Computed values

- Mo2AsTe4 in P-3m1: r2SCAN+rVV10, from the elastic constants polycrystalline P-wave velocity VP 3.23 km s⁻¹, transverse elastic wave velocity vt of the polycrystalline material 1.98 km s⁻¹, Debye temperature (TD) derived from the elastic tensor 207 K
- Cs4KNiO4 in P21/c, No. 14: r2SCAN+U, from the elastic constants polycrystalline P-wave velocity VP 2.63 km s⁻¹, transverse elastic wave velocity vt of the polycrystalline material 1.32 km s⁻¹, Debye temperature (TD) derived from the elastic tensor 146 K
- VOF in I4/m, No. 87: r2SCAN+U, from the elastic constants polycrystalline P-wave velocity VP 6.31 km s⁻¹, transverse elastic wave velocity vt of the polycrystalline material 2.99 km s⁻¹, Debye temperature (TD) derived from the elastic tensor 403 K
- GeSi3 in I-42d: r2SCAN, from the elastic constants polycrystalline P-wave velocity VP 7.55 km s⁻¹, transverse elastic wave velocity vt of the polycrystalline material 4.59 km s⁻¹, Debye temperature (TD) derived from the elastic tensor 547 K
- B3 AlP: r2SCAN+rVV10, from the elastic constants polycrystalline P-wave velocity VP 8.24 km s⁻¹, transverse elastic wave velocity vt of the polycrystalline material 4.66 km s⁻¹, Debye temperature (TD) derived from the elastic tensor 560 K; vs lab value: Debye temperature 687 K (300 K)
- Mg7Ge2Bi2 in P-4m2, No. 115: r2SCAN, from the elastic constants polycrystalline P-wave velocity VP 4.39 km s⁻¹, transverse elastic wave velocity vt of the polycrystalline material 2.60 km s⁻¹, Debye temperature (TD) derived from the elastic tensor 290 K
- YWB4 in Pbam: r2SCAN, from the elastic constants polycrystalline P-wave velocity VP 7.81 km s⁻¹, transverse elastic wave velocity vt of the polycrystalline material 4.99 km s⁻¹, Debye temperature (TD) derived from the elastic tensor 743 K
- wurtzite GaN in P63mc: r2SCAN, from the elastic constants polycrystalline P-wave velocity VP 7.56 km s⁻¹, transverse elastic wave velocity vt of the polycrystalline material 4.32 km s⁻¹, Debye temperature (TD) derived from the elastic tensor 635 K; vs lab value: longitudinal speed of sound 7.799 km/s (single crystal, average of measured single-crystal elastic constants), transverse speed of sound 4.444 km/s (single crystal, average of measured single-crystal elastic constants), Debye temperature 600 K (298 K)
- Cs28HgZn7P14 in R-3, No. 148: r2SCAN, from the elastic constants polycrystalline P-wave velocity VP 2.47 km s⁻¹, transverse elastic wave velocity vt of the polycrystalline material 1.31 km s⁻¹, Debye temperature (TD) derived from the elastic tensor 123 K
- Nd2PdPtO5 in P41: r2SCAN, from the elastic constants polycrystalline P-wave velocity VP 5.11 km s⁻¹, transverse elastic wave velocity vt of the polycrystalline material 2.59 km s⁻¹, Debye temperature (TD) derived from the elastic tensor 360 K
- orthorhombic CrVO4 in Cmcm, No. 63: r2SCAN, from the elastic constants polycrystalline P-wave velocity VP 6.93 km s⁻¹, transverse elastic wave velocity vt of the polycrystalline material 3.97 km s⁻¹, Debye temperature (TD) derived from the elastic tensor 580 K
- P2O5 in C2/c, No. 15: r2SCAN, from the elastic constants polycrystalline P-wave velocity VP 9.47 km s⁻¹, transverse elastic wave velocity vt of the polycrystalline material 5.39 km s⁻¹, Debye temperature (TD) derived from the elastic tensor 827 K; vs lab value: P2O5 (amorphous): longitudinal speed of sound 3936 m/s, Debye temperature 307 K (from elastic constants)
- Li2Si2O5 in Imm2, No. 44: r2SCAN, from the elastic constants polycrystalline P-wave velocity VP 6.92 km s⁻¹, transverse elastic wave velocity vt of the polycrystalline material 3.85 km s⁻¹, Debye temperature (TD) derived from the elastic tensor 540 K
- PbBiMnO4 in P21/c, No. 14: r2SCAN+U, from the elastic constants polycrystalline P-wave velocity VP 3.04 km s⁻¹, transverse elastic wave velocity vt of the polycrystalline material 1.60 km s⁻¹, Debye temperature (TD) derived from the elastic tensor 204 K
- SnGeSi4 in P-3m1, No. 164: r2SCAN, from the elastic constants polycrystalline P-wave velocity VP 6.42 km s⁻¹, transverse elastic wave velocity vt of the polycrystalline material 3.86 km s⁻¹, Debye temperature (TD) derived from the elastic tensor 446 K